DFT results

Q: What does PBEsol give for La2FeHfS6 in Fm-3m (remark: without LO-TO splitting)?
A: The highest zone-center phonon is 497 cm-1.

Q: What does PET-OMat-S+D3(BJ) (machine-learned potential) give for GeS5Se5Sn4 in P3m1 (remark: without LO-TO splitting)?
A: The highest zone-center phonon is 338 cm-1.

Task: estimate the Stillinger-Weber (force field) result for wurtzite cadmium telluride (remark: without LO-TO splitting).
Answer: highest zone-center phonon 204 cm-1
In experiments on CdTe (F-43m), the highest zone-centre phonon is 141 cm⁻¹ (Raman scattering).

Task: estimate the PET-OMat-S (machine-learned potential) result for Ga2InP2Sb in Imm2 (remark: without LO-TO splitting).
Answer: highest zone-center phonon 337 cm-1

Q: What does PBE give for a two-dimensional structure of MoSSe (isotropic in-plane strain of -1%) (remark: without LO-TO splitting)?
A: The highest zone-center phonon is 433 cm-1.

Task: estimate the MACE-MPA-0+D3(BJ) (machine-learned potential) result for LaHfNO2 in Pmma (remark: without LO-TO splitting).
Answer: highest zone-center phonon 923 cm-1

Task: estimate the PET-OMat-S (machine-learned potential) result for Hf3NbO8 in Amm2 (remark: without LO-TO splitting).
Answer: highest zone-center phonon 663 cm-1

Q: What does PBE give for Na2CO3 in C2/m (remark: without LO-TO splitting)?
A: The highest zone-center phonon is 1405 cm-1.
When Na2CO3 (C2/m) is measured, the highest zone-centre phonon is 1425 cm⁻¹ (film, 80 K, infrared absorption).

Task: estimate the MACE-MPA-0 (machine-learned potential) result for InLiSe in C2/m (remark: without LO-TO splitting).
Answer: highest zone-center phonon 498 cm-1

Task: estimate the MACE-MPA-0 (machine-learned potential) result for Sr3Zr2RuO9 in P4/mmm (remark: without LO-TO splitting).
Answer: highest zone-center phonon 758 cm-1

Q: What does SevenNet-l3i5 (machine-learned potential) give for In2GaPAs2 in Cm (-1% biaxial strain in the (001) plane) (remark: without LO-TO splitting)?
A: The highest zone-center phonon is 335 cm-1.

Q: What does PET-OMat-S (machine-learned potential) give for a two-dimensional structure of ordered W0.5Mo0.5S2 (isotropic in-plane strain of +2%) (remark: without LO-TO splitting)?
A: The highest zone-center phonon is 438 cm-1.

Q: What does PBE give for ScAlB2N4 in Pm (on the lattice of GaAlB2N4) (remark: without LO-TO splitting)?
A: The highest zone-center phonon is 1126 cm-1.

Q: What does PBEsol give for C3Si in P-4m2 (+4.5% (001) biaxial strain) (remark: without LO-TO splitting)?
A: The highest zone-center phonon is 1002 cm-1.

Q: What does MACE-MPA-0+D3(BJ) (machine-learned potential) give for In5AlN4P2 in Cm (remark: without LO-TO splitting)?
A: The highest zone-center phonon is 607 cm-1.

Task: estimate the PW91 result for Al2NP in P3m1 (+1.2% uniaxial strain along [1-100]) (remark: doubtful: the k-mesh, or the interpolation on it, may be too coarse; without LO-TO splitting).
Answer: highest zone-center phonon 629 cm-1

Q: What does LDA give for MoSeTe in P-6m2 (remark: without LO-TO splitting)?
A: The highest zone-center phonon is 342 cm-1.

Q: What does MACE-MPA-0+D3(BJ) (machine-learned potential) give for CsLuS2O8 in C2/m (remark: without LO-TO splitting)?
A: The highest zone-center phonon is 1218 cm-1.

Q: What does PBEsol give for NiPdSi2 in P4mm (remark: without LO-TO splitting)?
A: The highest zone-center phonon is 393 cm-1.

Q: What does r²SCAN give for rutile-type iridium oxide (uniaxial strain ε = -3% along [110]) (remark: without LO-TO splitting)?
A: The highest zone-center phonon is 827 cm-1.
Experiment gives unstrained IrO2 (rutile, P42/mnm) a highest zone-centre phonon of 752 cm⁻¹ (Raman scattering).

Task: estimate the PBE+D3 result for indium arsenide (remark: without LO-TO splitting).
Answer: highest zone-center phonon 205 cm-1
Experimentally, InAs (F-43m) has a highest zone-centre phonon of 214.8 cm⁻¹.

Q: What does PET-MAD-S 1.6 (machine-learned potential) give for PdHf2 in Fm-3m (on the lattice of PdAl2) (remark: without LO-TO splitting)?
A: The highest zone-center phonon is 237 cm-1.

Q: What does MACE-MPA-0 (machine-learned potential) give for BrIn3O4 in P4/mmm (remark: without LO-TO splitting)?
A: The highest zone-center phonon is 573 cm-1.

Task: estimate the PET-MAD-S 1.6+D3(BJ) (machine-learned potential) result for Al2B4N5Sb in Amm2 (remark: without LO-TO splitting).
Answer: highest zone-center phonon 1650 cm-1